DFT results

formula, symmetry, case, functional, remark, highest optical phonon frequency at Γ [cm^-1], measured
Ag2CdSiSe2Te2, #5, -, SevenNet-0+D3(BJ) (machine-learned potential), without LO-TO splitting, 410, -
InGaPSb, #25, +3% (100) biaxial strain, r²SCAN, without LO-TO splitting, 291, -
sulfurous anhydride (SO2), #1, -, HSE06+D3, without LO-TO splitting, 1347, SO2 (Aea2): highest zone-centre phonon 1322 cm⁻¹ (infrared absorption)
HfAg5, #123, -, PBEsol, without LO-TO splitting, 174, -
Fe5Co, #65, same cell size and shape as Fe5Ir, r²SCAN, without LO-TO splitting, 267, -
In2Ga2As3Sb, #156, -, SevenNet-0 (machine-learned potential), without LO-TO splitting, 215, -
chalcopyrite ZnGeP2, I-42d, -, vdW-DF2, without LO-TO splitting, 340, highest zone-centre phonon 399 cm⁻¹ (optical phonon spectroscopy)
VZn3Cu2, #123, -, PET-MAD-S 1.6 (machine-learned potential), without LO-TO splitting, 254, -
MgZn5O6, #164, 3 GPa, r²SCAN, without LO-TO splitting, 629, -
Bi2S3, R-3c, +0.8% uniaxial strain along [0001], r²SCAN, without LO-TO splitting, 288, -
W4CuGa, #97, -, PBEsol, without LO-TO splitting, 320, -
TaAg2Cu3, #99, 16 GPa, PET-MAD-S 1.6 (machine-learned potential), without LO-TO splitting, 267, -